Simulation summary

formula & symmetry & case & theory & remark & cell volume per atom [Å3/atom] & expt. \\
\hline
rhombohedral O6Pb2RuZr & R3m, No. 160 & at a pressure of 8 GPa & MACE-MPA-0 (machine-learned potential) & doubtful & 13 & - \\
CuCdAlO3 & P3m1 & - & PBEsol & - & 11 & - \\
Al4Te2SeS & P3m1 & - & PBE+D3(BJ) & - & 27 & - \\
K2TaNbO6 & P4mm & - & revTPSS & - & 13 & - \\
NaICl2 & R-3m & - & PBEsol+D3(BJ) & - & 27 & - \\
orthorhombic magnesium silicon phosphide & Pna21, No. 33 & - & PBE & - & 22 & MgSiP2 (I-42d): volume = 20.65 Å³/atom (diffraction) \\
orthorhombic Ag5AuIn2 & C222, No. 21 & -1.6% uniaxial strain parallel to [010] & PET-OMat-S (machine-learned potential) & - & 19 & - \\
cubic niobium carbide & - & - & SCAN & - & 11 & volume = 11.16 Å³/atom (diffraction) \\
beta-quartz germanium dioxide & P6222, No. 180 & - & PBE & - & 17 & GeO2 (P42/mnm): volume = 9.26 Å³/atom (diffraction) \\
δ-NbNi3 & - & under biaxial strain of -1.2% in the (010) plane & PET-MAD-S 1.6 (machine-learned potential) & - & 12 & unstrained NbNi3 (Pmmn): volume = 12.32 Å³/atom (diffraction) \\
orthorhombic Fe3NiSc2Si4 & Pma2, No. 28 & - & PBE & - & 13 & - \\
Cr3P & I-42m & -2% biaxial strain in the (110) plane & PET-OMat-S (machine-learned potential) & - & 11 & - \\
trigonal Al2LuO6Y & P-3m1, No. 164 & under biaxial strain of -3.6% in the (0001) plane & MACE-MPA-0 (machine-learned potential) & - & 11 & - \\
L21 AlCrFe2 & - & - & LDA & doubtful & 11 & - \\
brookite (titanium dioxide) & - & under biaxial strain of +1.6% in the (010) plane & MACE-MPA-0+D3(BJ) (machine-learned potential) & - & 11 & unstrained TiO2 (Pbca): volume = 10.72 Å³/atom (diffraction) \\
trigonal Mo2S6W & P3m1, No. 156 & - & rev-vdW-DF2 & - & 18 & - \\
Li3InF6 & Fm-3m & - & PBEsol & - & 13 & - \\
Nb2Cr2CN & P4mm & +1.5% uniaxial strain along [100] & PBEsol & - & 11 & - \\
orthorhombic MoN2W & Imm2, No. 44 & +2.4% uniaxial strain parallel to [010] & PBE & - & 10 & - \\
tetragonal PbSSeSn & P4/mmm, No. 123 & - & PBEsol & - & 26 & - \\
ZrMoWTiO8 & Pm & - & AM05 & - & 11 & - \\
trigonal AlP2Sc & P3m1, No. 156 & - & PBE & - & 24 & - \\
Ni2GeSi & Pmn21 & -1% uniaxial strain along [010] & PET-OMat-S (machine-learned potential) & - & 13 & - \\
RhPd & P4/mmm & -2.4% uniaxial strain along [110] & PBEsol & - & 14 & - \\